PBE predicts that cubic AlKO2 (fixed RbAlO2 cell) has a computed band gap of 2.86 eV. HSE06@PBE gives orthorhombic ordered TlCl0.5I0.5 (Amm2, no. 38) (biaxially strained by -2.4% in the (001) plane) a computed band gap of 2.02 eV. PBEsol gives MnCo (Pm-3m) (+1.5% biaxial strain in the (111) plane) a net magnetic moment of 2.01 μB per atom. PBE gives orthorhombic In2Cu3Au3 (Amm2, no. 38) a computed band gap of 0.00 eV. PBE+U predicts that monoclinic CrRbCs2O3 (P21/c, no. 14) has a lattice constant a of 7.714 Å, a lattice constant b of 7.256 Å, a lattice constant c of 11.79 Å and a β of the conventional cell of 95.10 °. r2SCAN predicts that tetragonal HfSe2 (P42/nmc, no. 137) has a computed smallest direct gap of 0.578 eV. When HfSe2 (1T, P-3m1) is measured, the smallest direct gap is 2.02 eV (reflectivity). HSEsol predicts that BP (P63/mmc) has a computed band gap of 0.00 eV. As measured, BP (zincblende, F-43m) has a band gap of 2.1 eV (300 K). PBE+U predicts that orthorhombic NbFeO3 (Cmcm, no. 63) has a net magnetic moment of 0.67 μB per atom.